Calculated properties

According to DFT (PBE), the point defect Ga_{Al} in Sc2LaAlO6 [R3] (substituted fraction x = 1/4) has a lattice parameter a of 5.442 Å, a c lattice constant of 14.46 Å, an average distance from the dopant site to its 6 nearest neighbors of 2.071 Å and a relative change in volume per atom of 0.711 %.

According to DFT (PBEsol), In2GaAlO6 [R-3] has a formation energy per atom of -2.03 eV per atom.

At the DFT (PBE) level, CoNi2Si4Ge2 [Imm2] shows a formation energy per atom of -0.30 eV per atom.

According to DFT (PBEsol), Ti3CoPd2Ge3 [Amm2] has a formation energy per atom of -0.71 eV per atom.

According to PBE0@PBE, the (0001) surface of β-Ge3N4 [P63/m] (7.7 Å film) has an electron affinity χ of 4.50 eV.

At the DFT (PBEsol) level, B substituting for Si (site 3 of 7) in GeSi7 [P1] (1 in 28) shows a lattice parameter a of 3.833 Å, a lattice constant b of 6.617 Å, a c lattice constant of 6.630 Å, an average distance from the dopant site to its 4 nearest neighbors of 2.054 Å and a relative change in volume per atom of -2.970 %.

At the PBE+D3(BJ) level, a two-dimensional (2D) nanosheet of WSSe [P3m1] (1 ML) shows a calculated VBM–CBM gap of 1.79 eV. Measurements on WSSe (P3m1) find an optical gap of 1.84 eV (film, 1 layer, photoluminescence band centre).

At the DFT (PBE) level, the neutral point defect O_{i} in CaAu5 [F-43m] (supercell size: 24 atoms) shows a DOS near E_F (about ±0.4 eV) of 0.262 states/eV per atom.

At the r2SCAN+D3(BJ) level, a (0001)-cut slab of tellurium (approximately 12 Å thick, with S on the outermost Te sites) (remark: doubtful) shows a DOS near E_F (about ±0.2 eV) of 0.080 states/eV per atom.

At the SevenNet-0 (machine-learned potential) level, the (010) facet of monoclinic hafnia [P21/c] (7.8 Å slab) shows a surface energy of 2.31 J m-2.

At the DFT (PBEsol) level, the (110) facet of TiVGe4 [F222] (4.2 Å slab) shows a DOS near E_F (about ±0.2 eV) of 0.559 states/eV per atom.

At the DFT (PBEsol) level, the (101) facet of bismuth oxyselenide [I4/mmm] (11.1 Å slab) shows a mean nearest-neighbor separation of 2.349 Å, a slab thickness between the outermost nuclei of 9.606 Å and a separation of the closest pair of atoms of 2.155 Å.

According to HSE06@PBE, a two-dimensional (2D) nanosheet of CdGeBr6 [R3] (2-layer slab) has an IP of 7.72 eV.

According to DFT (PBEsol), the point defect B_{C} in sodium carbonate [C2/m] (12.5% B substitution) has a lattice parameter a of 8.869 Å, a lattice constant b of 5.310 Å, a c lattice constant of 6.012 Å, an average distance from the dopant site to its 3 nearest neighbors of 1.366 Å and a relative change in volume per atom of 0.481 %.

At the DFT (PBE) level, the (11-20) surface of In2PBi [R3m] (8.8 Å film) shows a surface energy of 0.28 J m-2.

At the r2SCAN meta-GGA level, Sr2InAl7 [C222] shows a formation energy per atom of -0.27 eV per atom.